Calculated properties

tetragonal La2 O2 Zn1 [I4/mmm] by vdW-DF3-opt1 -> volume per atom 21.3 Å^3/atom
trigonal Au2 Ca1 Se2 [P-3m1] by DFT (LDA) -> formation energy per atom -0.65 eV per atom
AgAlTe2 [I-42d], -1.6% uniaxial strain along [110] by r2SCAN+SOC -> volume per atom 30.6 Å^3/atom [measured: unstrained AgAlTe2 (I-42d): volume = 29.31 Å³/atom (diffraction)]
tetragonal ordered In0.25Ga0.5Al0.25P [I-4] by DFT-PBEsol -> formation energy per atom -0.39 eV per atom
monoclinic As1 Os1 Se1 [P21/c] by r2SCAN+rVV10+SOC -> volume per atom 17.7 Å^3/atom
Sn3PtS4Se2Te2 [P1] by rVV10 (remark: without LO-TO splitting) -> highest-frequency Γ mode without LO–TO splitting 271 cm⁻¹
monoclinic ordered BeZn0.5Cd0.5Te2 [Pm] by DFT (LDA) -> theoretical minimum direct energy gap 1.581 eV
orthorhombic Ni2 Ta1 Ti3 [Fmm2] by DFT-r2SCAN -> DOS near EF (about ±0.2 eV) 1.038 states/eV per atom, Drude plasma energy ħω_p averaged over directions 2.688 eV, bulk resistivity × MFP, directional mean 14.98 10⁻¹⁶ Ω m²